| Crystal | Symmetry | Case | Method | Average volume per atom [A^3/atom] | lab value |
|---|---|---|---|---|---|
| LiInSi2O6 clinopyroxene | - | - | HSE06 | 11 | volume 11.19 Å³/atom (diffraction) |
| Fe5CoB2 | I4/mcm | - | r2SCAN | 10 | - |
| gamma-CuI | F-43m, #216 | - | HSE06+D3 | 27 | volume 29.08 Å³/atom (diffraction) |
| cubic Pa6Ni16Si7 | Fm-3m, #225 | - | r2SCAN | 14 | - |
| orthorhombic BeUN2 | Cmcm, #63 | - | r2SCAN | 11 | - |
| orthorhombic CaCdSb2 | Pnma, #62 | - | r2SCAN+rVV10 | 27 | - |
| triclinic K3FeTe2O9 | P-1, #2 | - | r2SCAN | 15 | - |
| RaBaTiTcO6 | Cm | - | r2SCAN+rVV10 | 13 | - |
| Bi-IV | Cmce, #64 | - | r2SCAN+rVV10 | 32 | Bi (R-3m): volume 35.38 Å³/atom (diffraction) |
| monoclinic C2NS2Cl3 | P2_1/m, #11 | - | r2SCAN+D4 | 21 | C2NS2Cl3 (P212121): volume 20.88 Å³/atom (173 K, diffraction) |
| LiCrSe2 | Pnma | - | r2SCAN | 18 | - |
| half-Heusler MnPdSb | F-43m, #216 | - | r2SCAN | 20 | volume 20.16 Å³/atom (diffraction) |
| cubic Cs2TaCl6 | Fm-3m, #225 | - | PBE | 34 | volume 30.10 Å³/atom (200 K, diffraction) |
| monoclinic Sc2FeSi2 | C2/m, #12 | non-spin-polarized | r2SCAN | 16 | - |
| Mn3GeN | Cmcm | - | PBE | 12 | - |
| monoclinic Si5As3H | C2/m, #12 | - | r2SCAN+rVV10 | 21 | - |
| orthorhombic SrCdO2 | Pmmn, #59 | - | HSE06 | 15 | - |
| Cs2NaAsO4 | P21/m | - | PBE | 20 | volume 19.27 Å³/atom (diffraction) |
| rhombohedral NaSnF3 | R-3, #148 | - | rev-vdW-DF2 | 19 | - |
| rhombohedral ordered Zr0.5Ti0.5Co2 | R-3m, #166 | - | r2SCAN | 13 | - |
| rhombohedral Na2Mn2Cl3F3 | R32, #155 | - | r2SCAN+U | 18 | - |
| β-Li3Sb | - | - | r2SCAN | 18 | volume 17.64 Å³/atom (diffraction) |
| hexagonal LaNi4Al | P-6m2, #187 | - | r2SCAN | 15 | - |
| monoclinic MgFeMo2O8 | C2/m, #12 | - | r2SCAN+U | 14 | - |
| triclinic CuNiGa4S8 | P1, #1 | - | r2SCAN | 20 | - |
| triclinic ClO2 | P-1, #2 | - | r2SCAN+D4 | 16 | - |
| monoclinic K2TcBr6 | P2_1/c, #14 | - | r2SCAN+rVV10 | 30 | - |
| CsBiF6 | R-3 | - | r2SCAN | 19 | volume 18.78 Å³/atom (diffraction) |
| orthorhombic CsFeO2 | Pnma, #62 | - | r2SCAN+U | 19 | - |
| monoclinic Si3B2O6(BO3)2 | C2, #5 | - | PBE | 28 | - |
| rhombohedral Cr2VN3 | R-3m, #166 | - | PBE | 8 | - |
| triclinic Ca2Fe3O7 | P-1, #2 | - | r2SCAN+U | 11 | - |